trigonal Fe3Co2Pd (P-3m1, #164)
functional: MACE-MPA-0 (machine-learned potential)
average volume per atom: 12.5 Å³ per atom

rhombohedral In2Ga5P7 (R3m, #160)
functional: GFN1-xTB (tight binding)
average volume per atom: 23.3 Å³ per atom

alpha-Ti3C2Si, ε = +1% along [1-100], all other strain components zero
functional: PBEsol
density of states within about 0.4 eV of the Fermi energy: 0.304 states/eV per atom
ΔE vs. the undeformed cell: 1.319 meV per atom
uniaxial stress (tension positive): 3.834 GPa

orthorhombic ZrTa (Cmmm, #65)
functional: MACE-MPA-0 (machine-learned potential)
remark: doubtful: it relaxed to a cell whose proportions differ from the given one's by over 8%
bulk modulus B: 130 GPa

rhombohedral ZrTaCSi (R3m, #160)
functional: SevenNet-l3i5 (machine-learned potential)
average volume per atom: 15.1 Å³ per atom

hexagonal ZnS (P6_222, #180)
functional: PBEsol
lowest zone-centre optic mode frequency (negative when imaginary): 50.21 cm^-1
average ε_∞: 7.861
measured: ZnS (zincblende, F-43m): electronic permittivity 5

MgZn2S2Se (P3m1)
functional: PET-OMAD-S+D3(BJ) (machine-learned potential)
average volume per atom: 20.7 Å³ per atom

Ca2ZnO2Cl2 (I4/mmm)
functional: PBEsol
lowest zone-centre optic mode frequency (negative when imaginary): 99.99 cm^-1

hexagonal LaRu3Si2 (P6/mmm, #191)
functional: SCAN
calculated bandgap energy: 0.00 eV
measured: LaRu3Si2 (phase not stated): band gap 0 eV (a metal, no gap)

rock-salt NbC (Fm-3m, #225), under biaxial strain of +1.6% in the (001) plane
functional: PBE+SOC
density of states within about 0.2 eV of the Fermi energy: 0.382 states/eV per atom
Fermi velocity averaged over the Fermi surface: 7.770 10⁵ m/s

hexagonal Si3N4 (P6_3/m, #176), at 20 GPa
functional: PET-MAD-S 1.6 (machine-learned potential)
average volume per atom: 9.7 Å³ per atom
measured: Si3N4 (P63/m) at ambient pressure: volume 10.42 Å³/atom (diffraction)

Mo3Se4, 2D slab
functional: PBEsol
length of lattice vector a: 3.113 Å
average nearest-neighbor distance: 2.524 Å
thickness excluding van der Waals radii: 11.32 Å

Y2ScGaN4 (P4mm)
functional: r2SCAN
lowest zone-centre optic mode frequency (negative when imaginary): -229.9 cm^-1

tetragonal Hf3ZrO8 (I-42m, #121), ε_[001] = +2%, uniaxial
functional: vdW-DF-cx
calculated bandgap energy: 4.44 eV

CdSbScS4 (I-4)
functional: PBEsol
ΔH_f: -0.70 eV atom⁻¹

tetragonal Ba6N2PSb (P4/mmm, #123)
functional: PBEsol
lowest zone-centre optic mode frequency (negative when imaginary): -177.0 cm^-1

SbSI (Pnma), +3% shear strain between [010] and [100]
functional: PBE+D3(BJ)
average nearest-neighbor distance: 2.704 Å
shortest I–neighbor distance in the first coordination shell: 3.105 Å
longest center-to-vertex distance in the I coordination polyhedron: 3.136 Å

VSi (Amm2)
functional: PET-OMat-S (machine-learned potential)
ΔH_f: -0.34 eV atom⁻¹

orthorhombic Al3PAsSb (Imm2, #44)
functional: LDA
ΔH_f: -0.36 eV atom⁻¹

trigonal MgCd5Se3Te3 (P3m1, #156), ε_[0001] = -1%, uniaxial
functional: HSE06@PBE
calculated minimum direct energy gap: 1.085 eV

RbPb2Cl5 (I4/mcm), at 3 GPa
functional: GLLB-SC
electron effective mass: 0.55 m_e

tetragonal GaAl2F9 (P4/mmm, #123), ε_[110] = -1.5%, uniaxial
functional: PBE0@PBE
calculated bandgap energy: 8.31 eV

rhombohedral YGaO3 (R-3c, #167)
functional: LAK
calculated minimum direct energy gap: 4.773 eV

cubic Co2AgAl (Fm-3m, #225)
functional: EAM (force field)
remark: without LO-TO splitting
highest phonon wavenumber at q = 0 (without LO–TO splitting): 260 cm^-1